DFT results

Fe2Se3O9 in P63/m / LDA+U (remark: not the ground state) / maximum atom-resolved spin moment 4.244 μB
WMoGe2Si2 in Cm, +2% biaxial strain in the (001) plane / r2SCAN / atomic volume 14.7 A^3/atom
V2SnGeH2 in Pmm2 / PET-OMat-S (machine-learned potential) / G_VRH 72.91 GPa / VRH-averaged elastic modulus E 183.1 GPa / polycrystalline Poisson's ratio ν (Hill average) 0.255 / polycrystalline longitudinal elastic wave velocity vl 5.636 km s⁻¹ / isotropic aggregate VS 3.231 km s⁻¹ / elastic-constant Debye temperature TD 470.7 K
MgAl2S4 (magnesium thioaluminate) in Fd-3m, +1% isotropic strain within the (001) plane / PBEsol / volumetric mass density 2.598 g/cm³ / average nearest-neighbour interatomic distance 2.416 angstrom / distance from aluminum to the closest atom in its first coordination shell 2.415 angstrom / maximum first-shell Al–neighbour separation r_max 2.437 angstrom / (001) out-of-plane strain -1.352 %
cubic Rb3Bi, uniaxial strain ∥ [111]: +0.75% / LDA / energy difference ΔE with respect to the unstrained lattice 0.264 meV/atom / uniaxial stress (+ tensile, − compressive) 0.254 GPa
h-boron nitride, uniaxial strain ∥ [11-20]: +0.8% / rev-vdW-DF2 / calculated smallest valence-to-conduction band gap at the same k-point 3.494 eV; vs experimental value: BN (hexagonal (layered), P63/mmc): smallest direct gap 6.42 eV (film, 300 K, photocurrent excitation spectroscopy)
ZrTiSi2 in Pmm2 / LDA (remark: without LO-TO splitting) / highest Γ-point phonon frequency 382 cm^-1
NbVO4 in Cmmm / rSCAN (remark: not the ground state) / magnetic moment per atom 0.00 μB per atom
MoFe2Al in I4/mmm / PBE / length of lattice vector a 4.204 angstrom / c lattice constant 5.767 angstrom / volumetric mass density 7.644 g/cm³ / average nearest-neighbour interatomic distance 2.549 angstrom
ScTi3N4 in Pm-3m, +1% isotropic strain within the (001) plane / PBE / atomic volume 10.1 A^3/atom
Ge2ZrTiO6 in Pmm2 / HSE06 / calculated bandgap 3.32 eV
CdVO3 in Cmcm, started as Cmcm / r2SCAN / maximum atom-resolved spin moment 1.021 μB
Zn2Sb2Te5 in P-3m1 / rev-vdW-DF2 / calculated bandgap 0.00 eV
YSc2N3 in C2/m / PET-OMat-S (machine-learned potential) (remark: without LO-TO splitting) / highest Γ-point phonon frequency 619 cm^-1
FePd3PtNi3 in P-4m2 / PET-OMat-S (machine-learned potential) / atomic volume 13.3 A^3/atom
KYO2 in R-3m / HSE06@PBE / calculated smallest valence-to-conduction band gap at the same k-point 5.702 eV